## Bi₃SbSe₆ [R3̄m]
PBE+D3(BJ) results
V/N: 28 Å^3/atom

## NaCl-type LiI
PET-OMat-S (machine-learned potential) results
V/N: 27 Å^3/atom
expt.: volume = 27.00 Å³/atom (diffraction)

## Ti₂PdPtSi₄ [Pm]
MACE-MPA-0 (machine-learned potential) results
remark: doubtful: it relaxed to a cell whose proportions differ from the given one's by over 8%
V/N: 16 Å^3/atom

## PdCrO2 [C2/m], +1.5% uniaxial strain along [010]
DFT (LDA) results
V/N: 10 Å^3/atom

## AsTaO₄ [Cmmm], under 3 GPa pressure
DFT (LDA) results
V/N: 12 Å^3/atom

## TiSnSi2O8 [P3], at 4.5 GPa
DFT (PBEsol) results
V/N: 17 Å^3/atom

## Zn₂HgTe₃ [I4̄m2]
Stillinger-Weber (force field) results
V/N: 30 Å^3/atom

## RuCoCu4Al6 [P2/m]
PW91 results
V/N: 14 Å^3/atom

## TaNbC₂ [P3m1]
DFT (PBEsol) results
V/N: 11 Å^3/atom

## RuPtInSb [Cm], biaxially strained by +1.2% in the (001) plane
SevenNet-l3i5 (machine-learned potential) results
V/N: 20 Å^3/atom

## AlBAs₂ [P6̄m2]
rev-vdW-DF2 results
V/N: 24 Å^3/atom

## ZrRu₃C [Pm3̄m]
PET-OMAD-S (machine-learned potential) results
V/N: 13 Å^3/atom

## TiNbMo2 [Imm2], -0.8% uniaxial strain along [100]
PET-OMat-S (machine-learned potential) results
V/N: 16 Å^3/atom

## SnC2O6 [C222]
MACE-MPA-0 (machine-learned potential) results
remark: doubtful: it relaxed to a cell whose proportions differ from the given one's by over 8%
V/N: 12 Å^3/atom

## Na4SnO3 [Cc]
DFT (LDA) results
V/N: 16 Å^3/atom

## InGa2AlSb4 [R3m], +2% biaxial strain in the (11-20) plane
DFT (PBE) results
V/N: 33 Å^3/atom